Computed values

formula  space group  system  expt.  functional  remark  volume [Å³/atom]
ordered Mo0.75W0.25Te2  Imm2  -  -  rev-vdW-DF2  -  25.4
Sn2Si3C2Ge3  R3m  ε_biax = -2.4% in the (0001) plane  -  PBEsol  -  18.4
copper gold zinc germanide (CuAuZn2Ge2)  R3m  -  -  PBE  -  18.0
titanium tungsten silicide (TiWSi4)  Amm2  -1.2% uniaxial strain parallel to [001]  -  MACE-MPA-0 (machine-learned potential)  doubtful: it relaxed to a cell whose proportions differ from the given one's by over 8%  13.7
thallium chloride (TlCl)  F-43m  -  TlCl (Pm-3m): volume = 29.68 Å³/atom (diffraction)  PBE  -  46.6
ZrIrSi  Pnma  -  -  optB88-vdW  -  16.4
cubic BaFeO3  Pm-3m  -1% biaxial strain in the (001) plane  unstrained BaFeO3 (R3m): volume = 13.08 Å³/atom (293 K, diffraction)  PBE  -  12.3
gallium phosphide (GaP)  -  -  volume = 20.24 Å³/atom (diffraction)  PBE+SOC  -  20.9
Si2CGe  P-4m2  -  -  r2SCAN  -  15.1
MnFeCo6 intermetallic  P4/mmm  ε_biax = -1.2% in the (100) plane  -  PBEsol  -  10.1
ordered In0.25Ga0.75Te  P3m1  +0.5% uniaxial strain parallel to [1-100]  -  SevenNet-l3i5+D3(BJ) (machine-learned potential)  -  31.0
trigonal Te  -  +1.2% uniaxial strain parallel to [1-100]  unstrained Te (P3221): volume = 33.77 Å³/atom (diffraction)  PBEsol  -  31.9
magnesium sulfide (MgS)  P6_3mc  -  MgS (Fm-3m): volume = 17.61 Å³/atom (diffraction)  SevenNet-l3i5+D3(BJ) (machine-learned potential)  -  22.3
calcium cerium copper oxide (CaCeCuO4)  Aem2  ε_biax = +0.5% in the (001) plane  -  LDA  -  12.0
ordered Si0.5Ge0.4Sn0.1  R3m  -  -  GFN1-xTB (tight binding)  -  23.7
TiTaCo8Cu2 intermetallic  R3m  -1% uniaxial strain parallel to [0001]  -  MACE-MPA-0 (machine-learned potential)  -  12.0